Calculated properties

| compound | space group | system | method | remark | result | experimental value |
|---|---|---|---|---|---|---|
| hcp thulium | - | - | r²SCAN | - | K_0 46 GPa | bulk modulus 44.5 GPa (hcp, 300 K, adiabatic) |
| YGa28Al3O48 | P1 | - | r²SCANh | - | volumetric mass density 5.74 g/cm³; energy relative to competing phases 21 meV atom⁻¹ | - |
| Nb3S4 | P63/m | - | r²SCAN+rVV10 | - | crystal elongation from the Wulff construction 1.18; ECS flatness 1; largest {hkl} Wulff area fraction 54 %; area-averaged γ of the equilibrium crystal shape (ECS) 1.04 J/m^2; nanoparticle formation energy (size 5 nm) -1.154 eV per atom; sphericity of the equilibrium crystal shape 0.94 | - |
| Ni5O6 | C2/m | - | r²SCAN+U | - | modulus of rigidity 90 GPa; E 228 GPa | - |
| LaCoSi3 | I4mm | - | r²SCAN+rVV10 | - | ΔH_f -0.6 eV per atom | - |
| Co4Al5Si | P3m1 | - | r²SCAN | - | volume per atom 13 Å^3/atom | - |
| Mn2Fe7 | P-3m1 | interstitial F | r²SCAN | with a doubt in its output | F–host binding energy for a single guest atom 0.91 eV | - |
| PbSn4Te5 | I4/mmm | - | HSE | - | theoretical band gap 0.4 eV | - |
| U5O4S5(001) | I4/mmm | - | r²SCAN | - | work function φ 4.9 eV | - |
| rhombohedral antimony telluride | R-3m | without spin polarization | r²SCAN+rVV10 | - | volume per atom 33 Å^3/atom | Sb2Te3 (R-3m): volume 31.24 Å³/atom (diffraction) |
| BiInSe3 | R3m | - | optB86b-vdW | - | volume per atom 27 Å^3/atom | - |
| Mg2InN | P63/mmc | - | r²SCAN | - | modulus of rigidity 24 GPa; E 65 GPa | - |
| GdYAl4 | F-43m | - | r²SCAN | - | theoretical band gap 0.0 eV | - |
| HfTaB3(151) | Cmcm | - | r²SCAN | - | surface energy per unit area 3.3 J/m^2 | - |
| Cu2HfGa | P63/mmc | neutral Ga vacancy, Ga-rich | r²SCAN+rVV10 | - | energy of formation 2.7 eV | - |
| lithium cyanamide | I4/mmm | - | r²SCAN | - | ΔH_f -0.8 eV per atom | - |
| Ag4SiSe4 | I-4 | - | r²SCAN | - | ΔH_f -0.3 eV per atom | - |
| HfNi4P2 | P42/mnm | (111) surface, no spin | r²SCAN | - | work function φ 4.2 eV | - |
| yttrium aluminium monoclinic (YAM) | - | - | r²SCAN | - | ε_∞ (r2SCAN) 3.43 | - |
| Pd6PtIn | C2/m | - | r²SCAN | - | volumetric mass density 12.74 g/cm³; energy relative to competing phases 8 meV atom⁻¹; E_coh per atom 4.35 eV per atom; total DOS at the Fermi energy 0.98 per eV per atom | - |
| chalcopyrite silver gallium selenide | I-42d | - | HSE06+D3 | - | magnetic moment per atom 0.0 μB/atom | - |
| Fe2GeO5 | P-1 | - | r²SCAN | - | modulus of rigidity 70 GPa; E 181 GPa | - |
| Sr7Mn4FeSb4O24 | P1 | - | HSE | - | ΔH_f -2.2 eV per atom | - |
| tetragonal sodium niobate | P4/mbm | - | r²SCAN | - | magnetic moment per atom 0.0 μB/atom | - |
| Hf3Cu4(107) | I4/mmm | - | r²SCAN | - | work function φ 4.2 eV | - |
| Pd25Ge9 | P-3 | - | r²SCAN | - | volume per atom 15 Å^3/atom | - |
| magnesium antimonate | P-31m | - | HSE | - | theoretical minimum direct band gap 4.31 eV | MgSb2O6 (P42/mnm): optical gap 4.3 eV (powder, optical) |
| Fe4Al3 | R-3m | without spin polarization | r²SCAN | - | modulus of rigidity 132 GPa; E 329 GPa | - |
| MgGa2SiN4 | I-42m | - | r²SCAN+rVV10 | - | volume per atom 11 Å^3/atom | - |
| SrRh4As3 | Pnma | - | r²SCAN | - | K_0 110 GPa | - |
| Lu2Ni2Al | Immm | (011) surface, no spin | r²SCAN+rVV10 | - | work function φ 3.3 eV | - |
| Zr3SnO8 | P2 | - | HSE | - | theoretical minimum direct band gap 5.35 eV | - |